DFT results

Within GGA-PBE, GaN is found to have a V/N of 11.8 A^3/atom. Experiment gives it a volume of 11.52 Å³/atom (diffraction).
LiCo2GaO4 (space group C2/m) (+2% biaxial strain in the (001) plane) was studied in r²SCAN, where its V/N equals 9.9 A^3/atom.
Within EAM (force field), Fe7Ni (space group C2/m) is found to have a V/N of 11.5 A^3/atom.
Ga₂Al₂N₃As (space group #156) (+1% strain applied along the [112̄0] axis) was studied in CHGNet 0.3.0 (machine-learned potential) (remark: doubtful: it relaxed to a cell whose proportions differ from the given one's by over 8%), where its V/N equals 13.5 A^3/atom.
BaCa₂Ti₃O₉ (space group #65) (under 1.5 GPa) was studied in rigid-ion Morse (force field), where its V/N equals 11.8 A^3/atom.
Within GGA-PBEsol, NbNiAl₂ (space group #119) is found to have a V/N of 14.4 A^3/atom.
SnSi4C5 (space group Imm2) (-4.5% biaxial strain in the (001) plane) was studied in GFN1-xTB (tight binding), where its V/N equals 11.0 A^3/atom.
cubic SrTiO₃ (space group #221) was studied in PET-OMat-S+D3(BJ) (machine-learned potential), where its V/N equals 12.0 A^3/atom. Measurements on it find a volume of 11.91 Å³/atom (diffraction).
Within GGA-PBEsol, fluorite-type TiH₂ (-2.25% (110) biaxial strain) is found to have a V/N of 6.9 A^3/atom. In experiments on unstrained TiH2 (Fm-3m), the volume is 7.42 Å³/atom (diffraction).
Within GGA-PBEsol, ScInN₂ (space group #166) (+0.8% (0001) biaxial strain) is found to have a V/N of 12.0 A^3/atom.
Zn5S3Te2 (space group C2) (+1% uniaxial strain along [010]) was studied in GGA-PBEsol, where its V/N equals 22.4 A^3/atom.
Within GGA-PBE, MnCo₇ (space group #35) (+1% strain applied along the [100] axis) is found to have a V/N of 11.1 A^3/atom.
BaPbZr₂O₆ (space group #38) was studied in DFT-LDA, where its V/N equals 14.3 A^3/atom.
Within PBE+U, Ba₂EuWO₆ (space group #12) is found to have a V/N of 16.3 A^3/atom.
KLaTe₂ (space group #166) was studied in r²SCAN+rVV10, where its V/N equals 38.5 A^3/atom. Experimentally, it has a volume of 38.36 Å³/atom (diffraction).
Within PET-OMat-S (machine-learned potential), Fe₃Ag₃Se₄ (space group #8) is found to have a V/N of 20.8 A^3/atom.
Within GGA-PBEsol, cubic SrRuO₃ is found to have a V/N of 11.9 A^3/atom. Experimentally, SrRuO3 (Pnma) has a volume of 12.08 Å³/atom (diffraction).
Within PBE+D3(BJ), SnHfS₄ (space group #164) is found to have a V/N of 22.0 A^3/atom.
Within GGA-PBE, GeCSe4 (space group C2) is found to have a V/N of 27.1 A^3/atom.
Within SCAN, ZrPt6Si6 (space group P6/mmm) (at 10 GPa) is found to have a V/N of 14.4 A^3/atom.
Si6C5Ge (space group R3) was studied in PET-MAD-S 1.6 (machine-learned potential), where its V/N equals 11.8 A^3/atom.
CdAs2 (space group I4122) (+2% biaxial strain in the (001) plane) was studied in PET-OMAD-S (machine-learned potential), where its V/N equals 25.3 A^3/atom.
Pb3Cd2Se5 (space group C2/m) (+1% biaxial strain in the (001) plane) was studied in MACE-MPA-0 (machine-learned potential), where its V/N equals 28.0 A^3/atom.
Pb₂TiMnO₆ (space group #123) (-1.6% strain applied along the [110] axis) was studied in CHGNet 0.3.0 (machine-learned potential), where its V/N equals 12.2 A^3/atom.